Simulation summary

| Compound | Space group | Case | Functional | V/N [Å3/atom] | lab value |
|---|---|---|---|---|---|
| Cu₂HgGeSe₂Te₂ | Fmm2, #42 | -1.6% biaxial strain parallel to (010) | HSE06 hybrid DFT | 25.6 | - |
| ordered Mg₀.₅Zn₀.₅PbAs₂ | I4̄, #82 | uniaxial [100] strain of +1.2% | HSE06 hybrid DFT | 28.0 | - |
| ordered AlP₀.₅As₀.₅ | P4̄m2, #115 | - | DFT-LDA | 21.2 | - |
| Ag5Sn | R32 | +1.2% biaxial strain in the (10-10) plane | PET-OMAD-S (machine-learned potential) | 17.7 | - |
| lead selenide PbSe₂ | Pnnm, #58 | - | GGA-PBEsol | 30.9 | - |
| ordered Sn₀.₅Ge₀.₅S₀.₅Se₀.₅ | Pmmn, #59 | - | GGA-PBEsol | 22.6 | - |
| Hf₂Ta₂CN₂ | Imm2, #44 | - | PET-OMat-S (machine-learned potential) | 12.8 | - |
| L12 PtNi₃ | Pm3̄m, #221 | - | HSEsol | 12.1 | - |
| ordered ZnGa₀.₅Al₀.₅ | C2/m, #12 | - | r2SCAN meta-GGA | 15.5 | - |
| Mo2RhPt | Pmmm | - | GGA-PBEsol | 14.6 | - |
| Nb-Pd compound Nb₂Pd | Fmmm, #69 | -1% biaxial strain parallel to (100) | DFT-LDA | 16.0 | - |
| CaSnO3 | R-3 | -1% uniaxial strain along [11-20] | HSE06 hybrid DFT | 13.3 | unstrained CaSnO3 (R-3): volume 13.29 Å³/atom (diffraction) |